First-principles data

| formula | space group | method | formation energy per atom [eV/atom] | observed |
|---|---|---|---|---|
| trigonal Sr3SeS2 | P-3m1 | r²SCAN+rVV10 | -2.45 | - |
| orthorhombic IrGe | Pnma | r2SCAN meta-GGA | -0.34 | formation enthalpy -66.2 kJ/mol, or -0.343 eV per atom (by direct synthesis calorimetry) |
| monoclinic MgV2O6 | C2/m | r2SCAN meta-GGA | -2.66 | formation enthalpy -2202 kJ/mol (298 K) |
| tetragonal KLiSe | P4/nmm | r2SCAN meta-GGA | -1.41 | - |
| C15 Laves phase TaV2 | - | r2SCAN meta-GGA | -0.12 | - |
| trigonal Tl4V2O7 | P-3m1 | r2SCAN meta-GGA | -1.87 | - |
| orthorhombic Ba4RhSbO8 | Cmmm | r2SCAN meta-GGA | -2.37 | - |
| rhombohedral Mg3MoO6 | R3 | r2SCAN meta-GGA | -2.64 | - |
| Zn2SnTe4 | P-42m | r²SCAN+rVV10 | -0.36 | - |
| monoclinic Sr2V3O8(OH) | P21/m | r²SCAN+U | -2.72 | - |
| monoclinic Ga4VO8 | C2/m | r²SCAN+U | -2.24 | - |
| orthorhombic Cd4OS3 | Pmn21 | r2SCAN meta-GGA | -0.88 | - |
| tetragonal Sr3CaMn2O8 | P4mm | r²SCAN+U | -2.74 | - |
| monoclinic RbLi2Ga2(BO3)3 | P2/c | r2SCAN meta-GGA | -2.41 | - |
| trigonal Y2Rh12Si7 | P-3 | r2SCAN meta-GGA | -1.02 | - |
| monoclinic Ca2VO3(AsO4) | Cm | r2SCAN meta-GGA | -2.65 | - |
| monoclinic LiNb3O8 | C2/c | r2SCAN meta-GGA | -2.86 | - |
| monoclinic Sr2SnF8 | C2/m | r2SCAN meta-GGA | -3.57 | - |
| Ca3In2P4 | Pnnm | r2SCAN meta-GGA | -1.02 | - |
| orthorhombic BaY2S4 | Pnma | r²SCAN+rVV10 | -2.51 | - |
| orthorhombic perovskite SrNbO3 | - | r2SCAN meta-GGA | -3.10 | - |
| Ag4CuF5 | I4/m | r2SCAN meta-GGA | -1.27 | - |
| tetragonal BaFe2As2 | I4/mmm | r2SCAN meta-GGA | -0.68 | - |
| H-type La2Si2O7 | P-1 | r2SCAN meta-GGA | -3.47 | - |
| monoclinic Ho(OH)2Cl | P21/m | r²SCAN+rVV10 | -2.39 | - |
| orthorhombic K2AgNbS4 | Fddd | r²SCAN+rVV10 | -1.16 | - |
| monoclinic Cs2NaVO4 | P21/m | r2SCAN meta-GGA | -2.38 | - |
| rhombohedral BiScSe3 | R3m | r²SCAN+rVV10 | -1.17 | - |
| Ca3Al3TaSi2O14 | P321 | r2SCAN meta-GGA | -3.30 | - |
| monoclinic Sr5P8 | C2/m | r²SCAN+rVV10 | -1.07 | - |
| orthorhombic BaY2Se4 | Pnma | r²SCAN+rVV10 | -2.32 | - |
| hexagonal LaMg3P3 | P63/mmc | r2SCAN meta-GGA | -1.09 | - |